First-principles data

Within HSE06, CsRbPb2Bi2 (Imm2) is found to have a computed VBM–CBM gap of 0.5 eV.
Ca3Fe2Ge4 (C2/m) was studied in r2SCAN, where its ħω_p equals 2.33 eV, its √⟨v_F²⟩ equals 3.56 ×10⁵ m/s, its interconnect figure of merit ρλ equals 33.7 ×10⁻¹⁶ Ω m², its lowest Drude plasma frequency equals 1.42 eV, its maximum Drude plasma frequency equals 3.03 eV and its ρλ along the most favorable axis equals 19.3 ×10⁻¹⁶ Ω m².
AlAsO4 (I4_1md) was studied in r2SCAN, where its shortest As–O distance equals 1.77 Å and its shortest Al–O distance equals 1.86 Å.
CsTmS2 (R-3m) was studied in r2SCAN+rVV10, where its energy separation between the two highest valence bands equals 0.00 eV.
Nb2WCr (P4/mmm) was studied in r2SCAN, where its partial DOS of Nb 4d states at EF per eV and Nb atom equals 0.49, its partial DOS of W 5d states at EF per eV and W atom equals 0.43 and its partial DOS of Cr 3d states at EF per eV and Cr atom equals 1.07.
VCr8 (I4/mmm) was studied in r2SCAN, where its bulk modulus equals 118 GPa.
Within r2SCAN, BaBr2·2H2O (C2/c) is found to have a principal component of the electric field gradient at the barium site of 8.93 ×10²¹ V/m², a Ba-site field-gradient asymmetry parameter of 0.71, a magnitude of the Ba quadrupole coupling constant of 51.0 MHz, a position of the highest-frequency peak in the barium NQR spectrum of 27.6 MHz, a principal component of the electric field gradient at the oxygen site of -13.6 ×10²¹ V/m² and an O-site field-gradient asymmetry parameter of 0.80.
Mg2NiAl3 (P63/mmc) was studied in r2SCAN, where its ratio of absorption cross-section to particle volume for a small sphere suspended in water at wavelengths of 400 to 700 nm equals 10 μm²/μm³ and its ratio of absorption cross-section to particle volume for a small sphere suspended in water at wavelengths of 700 to 1350 nm equals 3.3 μm²/μm³.
Within r2SCAN, Zr2Cu2Ag (P4/mbm) is found to have a spectral position of the reflectivity minimum of 570 nm and a R at the reflectance dip of 47 %.
The 99Ru Mössbauer spectrum of RuCoSrSi2 (I-4m2) was studied in r2SCAN, where its Ru Mössbauer isomer shift with respect to ruthenium metal equals -0.22 mm/s, its Ru Mössbauer quadrupole coupling constant e²qQ equals 0.30 mm/s, its principal component of the electric field gradient at the ruthenium site equals 3.92 ×10²¹ V/m² and its Ru-site field-gradient asymmetry parameter equals 0.00.
Mo2ScAgO8 (P-3m1) was studied in r2SCAN, where its bandgap (r2SCAN, SOC not included) equals 3.20 eV.
Within r2SCAN+rVV10, TlGeBr2Cl (Cm) is found to have a principal component of the electric field gradient at the thallium site of -4.31 ×10²¹ V/m², a Tl-site field-gradient asymmetry parameter of 0.33, a principal component of the electric field gradient at the germanium site of -3.87 ×10²¹ V/m², a Ge-site field-gradient asymmetry parameter of 0.15, a magnitude of the Ge quadrupole coupling constant of 18.3 MHz and a position of the highest-frequency peak in the germanium NQR spectrum of 3.05 MHz.
Ni3Pd2Cu (C2/m) was studied in r2SCAN, where its Ni–Ni nearest-neighbor distance equals 2.40 Å, its shortest Ni–Pd distance equals 2.55 Å and its shortest Pd–Cu distance equals 2.56 Å.
Within r2SCAN, the 193Ir Mössbauer spectrum of Ga3IrCa4 (Pmm2) is found to have an Ir Mössbauer isomer shift with respect to iridium metal of 1.51 mm/s.
FeHf3C (Cmcm) was studied in r2SCAN, where its computed E_gap with SO coupling equals 0.00 eV.
Al3Zn4AgLa2 (P-4m2) was studied in r2SCAN, where its partial DOS of La 5d states at EF per eV and La atom equals 0.84, its partial DOS of La 4f states at EF per eV and La atom equals 0.073, its partial DOS of Ag 4d states at EF per eV and Ag atom equals 0.057, its partial DOS of Zn 3d states at EF per eV and Zn atom equals 0.011 and its partial DOS of Al 3p states at EF per eV and Al atom equals 0.35.
Within r2SCAN + spin-orbit coupling, C13H14N4O5 (P-1) is found to have a valence-band spin splitting Δv of 0.00 meV, a k-linear spin-splitting coefficient of the valence band of 0.00 eV Å, a magnitude of the conduction-band spin splitting of 0.00 meV and a conduction-band spin-splitting coefficient α of 0.00 eV Å.
Within r2SCAN, ZnCoFeV (F-43m) is found to have an electron occupation of the 3d subshell per vanadium atom of 4.1, a V 3d-band center vs. EF (occupied states) of -1.91 eV, an electron occupation of the 3d subshell per iron atom of 6.9, a Fe 3d-band center vs. EF (occupied states) of -2.17 eV, an electron occupation of the 3d subshell per cobalt atom of 7.9 and a Co 3d-band center vs. EF (occupied states) of -2.33 eV.
C36H36N2Si2 (P-1) was studied in HSE06, where its computed minimum direct band gap equals 2.25 eV and its computed E_gap with SO coupling equals 2.22 eV.
Within r2SCAN, Au5Mn (P4/mmm) is found to have an electron occupation of the 3d subshell per manganese atom of 5.5, a Mn 3d-band center vs. EF (occupied states) of -3.38 eV, an electron occupation of the 5d subshell per gold atom of 9.8 and an Au 5d-band center vs. EF (occupied states) of -4.45 eV.
Within r2SCAN + spin-orbit coupling, ScCaF5 (Immm) is found to have a valence-band spin splitting Δv of 0.00 meV, a k-linear spin-splitting coefficient of the valence band of 0.00 eV Å, a magnitude of the conduction-band spin splitting of 0.00 meV and a conduction-band spin-splitting coefficient α of 0.00 eV Å.
SnPd14Ti (P4/mmm) was studied in r2SCAN, where its average Bader charge of Ti equals 1.61 e, its average Bader charge of Pd equals -0.18 e and its average Bader charge of Sn equals 0.94 e.
Within r2SCAN, argyrodite Ag8GeS6 is found to have a formation energy from the elements of -0.2 eV per atom. In experiments on Ag8GeS6 (Pna21), the formation enthalpy is -288 kJ/mol (at 298 K, by electromotive force measurements).
Within r2SCAN+rVV10, the 99Ru Mössbauer spectrum of RuSe2 (C2/m) is found to have a Ru Mössbauer isomer shift with respect to ruthenium metal of -0.40 mm/s, a Ru Mössbauer quadrupole coupling constant e²qQ of 0.70 mm/s, a principal component of the electric field gradient at the ruthenium site of 9.04 ×10²¹ V/m² and a Ru-site field-gradient asymmetry parameter of 0.11.